Computed values

At the HSE06+D3(BJ) level, a 2D form of S4SnZr (space group C2/m) (2-layer) shows an ionization potential of 7.26 eV. According to PBEsol+D3(BJ), a (100) film of CsHSe (about 10 Å thick (on the ordered crystal's own axes), with Tl for the outermost Cs) has an ionization potential of 4.68 eV. According to HLE16, the (010) surface of In3Al2As4Sb (space group Imm2) (8.5 Å film) has an ionization potential of 5.90 eV. At the HISS level, the (001) facet of AsHf (space group Cmcm) (4.4 Å slab) shows an ionization potential of 4.30 eV. At the PBEsol+D3(BJ) level, the (110) facet of IO2PbSb (space group P21/m) (11.0 Å slab) shows an ionization potential of 5.86 eV. At the PBEsol level, a Ti(S)^{0} center (3-fold site) in a sheet of S3Ti (supercell size: 32 atoms) (remark: doubtful) shows an ionization potential of 5.02 eV. At the HSEsol level, the (100) facet of Bi2Se3 (space group P21/m) (21.7 Å slab) shows an ionization potential of 6.08 eV. According to r2SCAN, the (110) facet of columbite O2Ti (3.5 Å slab) has an ionization potential of 7.98 eV. Experimentally, O2Ti (P42/mnm) has an ionisation energy of 8.2 eV ((110) face). At the GAM level, the (100) surface of InGaNSb (space group Pmn21) (5.7 Å film) shows an ionization potential of 4.84 eV. At the r2SCAN level, the (110) facet of Fr2H6Pd (space group Fm-3m) (12.8 Å slab) shows an ionization potential of 5.20 eV. According to HSE06, the (10-10) facet of CuMgP (space group P63mc) (10.2 Å slab) has an ionization potential of 4.24 eV. At the AM05 level, the (10-10) facet of MgO3Zn2 (space group P-3m1) (10.4 Å slab) shows an ionization potential of 4.79 eV. According to LDA, a sheet of Cu2MoSe4 has an ionization potential of 5.45 eV. According to TM, the (11-20) surface of SnHgS2 (space group P-3m1) (3.6 Å film) has an ionization potential of 4.91 eV. At the r2SCAN level, a (100)-oriented slab of AlBiO3 (~8 Å thick, indexed on the ordered crystal's axes, outermost Bi replaced by Sc) shows an ionization potential of 6.14 eV. At the r2SCAN level, the (001) facet of AgS2Y (space group P-421m) (8.2 Å slab) shows an ionization potential of 5.71 eV.